We ran PET-OMAD-S (machine-learned potential) on cubic Li1 Na1 S1 [F-43m, No. 216] and found that its longitudinal acoustic velocity (polycrystalline average) is 5.784 km/s, its polycrystalline transverse sound velocity is 2.561 km/s and its θ<sub>D</sub> from the mean sound velocity is 320.4 K.

We ran DFT (r2SCAN) on the (010) surface of W3Mo2 [Fmmm] (6.8 Å film) and found that its E<sub>vac</sub> − E<sub>F</sub> is 4.87 eV.

We ran PBE+D3(BJ) on a two-dimensional crystal of monoclinic In6 S1 Se5 [Cm, No. 8] (2 layers) (remark: doubtful) and found that its ionisation energy is 5.74 eV.

We ran revPBE on orthorhombic tridymite (silica) [C222<sub>1</sub>, No. 20] and found that its computed min. direct gap is 6.340 eV. In experiments on SiO2 (P42/mnm), the optical gap is 8.75 eV (single crystal, 290 K, optical absorption threshold).

When hexagonal manganese bismuth (10-10) [P6<sub>3</sub>/mmc, No. 194] (11.2 Å film) is calculated with DFT-PBEsol (remark: doubtful: it includes the strain energy of another functional's geometry), the surface formation energy is 0.88 J/m2.

When a two-dimensional crystal of Hf1 Se6 V1 Zr1 is calculated with MACE-MPA-0 (machine-learned potential), the formation enthalpy is -1.09 eV atom⁻¹.

We ran RPBE on a Li-on-Be substitution (Li<sub>Be</sub>) in trigonal Be1 Se1 Te1 Zn1 [P3m1, No. 156] (1 in 9) (remark: doubtful) and found that its net spin magnetisation per cell is 0.462 Bohr magnetons and its largest on-site spin moment is 0.071 Bohr magnetons.

We ran r2SCAN+D3(BJ) on rhombohedral strontium subnitride (11-20) [R-3m, No. 166] (5.7 Å film) and found that its electronic density of states near the Fermi level (within about 0.2 eV) is 0.589 states/eV per atom.

We ran DFT-PBEsol on monoclinic Ga2 Li2 O1 S3 [Pc, No. 7] and found that its atomic volume is 17.2 A^3/atom.

When a (001)-oriented film of Cd1 In2 (about 8 Å thick ({111} on the underlying cubic axes), with Sn for the outermost In) is calculated with DFT-PBE, the E<sub>vac</sub> − E<sub>F</sub> is 4.05 eV.

We ran DFT (r2SCAN) on an Ag-on-Au substitution (Ag<sub>Au</sub>) (next to 1 Au, 4 Cu and 5 In) in tetragonal Au3 Cu1 In2 [P4mm, No. 99] (1 in 12) and found that its electronic density of states near the Fermi level (within about 0.4 eV) is 0.293 states/eV per atom.

We ran MACE-MPA-0 (machine-learned potential) on the neutral Se vacancy (V<sub>Se</sub>) in trigonal Hg1 Pt2 Se3 [P-3m1, No. 164] (36-atom cell, from the pure elements) and found that its defect formation enthalpy ΔH<sub>f</sub> is 2.12 eV.

We ran DFT (r2SCAN) on tetragonal Fe2 Ni3 Ru1 [P4/mmm, No. 123] and found that its magnetization M is 1.35 Bohr magnetons per atom.

When tetragonal N3 Ti2 V1 (110) [I4/mmm, No. 139] (8.3 Å film) is calculated with DFT (r2SCAN), the electronic density of states near the Fermi level (within about 0.2 eV) is 0.485 states/eV per atom.

When tetragonal iridium oxide (100) [P4<sub>2</sub>/mnm, No. 136] (13.5 Å film) is calculated with DFT-PBE, the electronic density of states near the Fermi level (within about 0.2 eV) is 0.702 states/eV per atom.

We ran TPSS on TiMo2IrO8 [P2/m] and found that its electronic density of states near the Fermi level (within about 0.4 eV) is 0.344 states/eV per atom, its spin polarization near the Fermi level is 67.55 % and its largest on-site spin moment is 1.308 Bohr magnetons.

We ran EAM (force field) on AgAu [P63/mmc] and found that its atomic volume is 16.8 A^3/atom.

We ran DFT (r2SCAN) on trigonal Hg2 Mg1 S1 Te2 (11-20) [P3m1, No. 156] (6.7 Å film) and found that its conduction band minimum below the vacuum level is 4.19 eV.

When the neutral As vacancy (V<sub>As</sub>) in tetragonal As1 In3 Sb2 [I-4m2, No. 119] (30-atom cell, from the pure elements) is calculated with SevenNet-l3i5 (machine-learned potential), the defect formation enthalpy ΔH<sub>f</sub> is 1.92 eV.

We ran optB86b-vdW on a Se-on-Te substitution (Se<sub>Te</sub>) in tetragonal Si1 Sn1 Te1 [P4/nmm, No. 129] (1 in 8) and found that its electronic density of states near the Fermi level (within about 0.4 eV) is 0.404 states/eV per atom.

When a (111)-oriented film of Cd1 Mg3 (about 13 Å thick, with Li for the outermost Cd) is calculated with DFT-PBEsol (remark: doubtful), the electronic density of states near the Fermi level (within about 0.2 eV) is 0.515 states/eV per atom.

We ran DFT (LDA) on In9Al2GaN12 [P31m] (remark: doubtful: the gap is so narrow that the bands may be inverted) and found that its CBM effective mass is 0.05 mₑ.

When monoclinic Mg1 N4 Si2 Zn1 [Pc, No. 7] is calculated with PET-OMAD-S (machine-learned potential), the E<sub>mix</sub> (ref. MgSiN<sub>2</sub> and ZnSiN<sub>2</sub>, both Pna21) is -3.918 meV/atom.

When P substituting for S in In2Ga2SSe3 [P3m1] (1 in 4) is calculated with PET-OMat-S+D3(BJ) (machine-learned potential), the energy of substitution is 1.31 eV.